{"formula": "AgBiS2", "sg": "R-3m", "xc": "DFT (PBE)", "density [g/cc]": 7.00, "energy relative to the most stable decomposition products [meV atom⁻¹]": 23, "atomisation energy per atom [eV per atom]": 3.03, "expt.": "AgBiS2 (matildite, P-3m1): density = 6.9 g/cm³ (specific gravity of mineral)"}
{"formula": "Rb4BeP2", "sg": "R-3m", "xc": "hybrid DFT (HSE06)", "theoretical band gap [eV]": 1.60}
{"formula": "TlF", "sg": "R-3", "xc": "r²SCAN+rVV10", "density [g/cc]": 7.19, "atomisation energy per atom [eV per atom]": 3.39, "expt.": "TlF (Pbcm): density = 8.23 g/cm³ (277 K), cohesive energy = 582 kJ/mol (heats of formation)"}
{"formula": "LiCo3O5", "sg": "Cmcm", "xc": "r²SCAN+U", "formation energy [eV per atom]": -1.26}
{"formula": "ZrReTc", "sg": "R3m", "xc": "DFT (r2SCAN)", "shear modulus μ [GPa]": 28, "Young's modulus (Y) [GPa]": 80}
{"formula": "EuTe", "sg": "P63/mmc", "xc": "r²SCAN+rVV10", "atomic volume [A^3/atom]": 35.1, "expt.": "EuTe (Fm-3m): volume = 35.68 Å³/atom (diffraction)"}
{"formula": "Hf2Ni3Si4", "sg": "Cmce", "xc": "DFT (PBE)", "atomic volume [A^3/atom]": 13.6}
{"formula": "ordered Hg0.75Zn0.25Br", "sg": "P-1", "xc": "r²SCAN+D4", "atomic volume [A^3/atom]": 29.9}
{"formula": "MnPdGa4", "sg": "P42/mmc", "case": "double counting: fixed, kelvin: 600", "xc": "PBEsol+DMFT at 600 K with a fixed double counting, paramagnetic", "band gap of the paramagnetic state from DMFT [eV]": 0.0, "mass enhancement m*/m from DFT+DMFT": 1.7, "Sommerfeld constant per formula unit calculated within DMFT [mJ/(mol K²)]": 13.1, "maximum persistent local magnetic moment along one axis in the paramagnetic state (DMFT) [μB]": 0.9, "largest instantaneous local magnetic moment along one axis from DMFT [μB]": 2.16}
{"formula": "NbIBr3", "sg": "P-1", "xc": "DFT (r2SCAN)", "ion-clamped dielectric constant (r²SCAN)": 5.98}
{"formula": "La2Y4Se11", "sg": "Pm", "xc": "DFT (r2SCAN)", "net spin moment [μB per atom]": 0.00}
{"formula": "RbZn4SbAs2", "sg": "P4/mmm", "xc": "hybrid DFT (HSE06)", "theoretical band gap [eV]": 0.36}
{"formula": "V4O3(PO4)2", "sg": "P-1", "xc": "DFT (r2SCAN)", "atomic volume [A^3/atom]": 10.5}
{"formula": "LuFe3B2", "sg": "P6/mmm", "case": "non-spin-polarized", "xc": "DFT (r2SCAN)", "density [g/cc]": 9.57, "atomisation energy per atom [eV per atom]": 5.24, "DOS at the Fermi level [per eV per atom]": 1.09}
{"formula": "Cu2CdI4", "sg": "I-42m", "xc": "DFT (PBE)", "atomic volume [A^3/atom]": 34.6}
{"formula": "K2LiScSb2", "sg": "Ibam", "xc": "DFT (r2SCAN)", "density [g/cc]": 3.17, "atomisation energy per atom [eV per atom]": 2.94}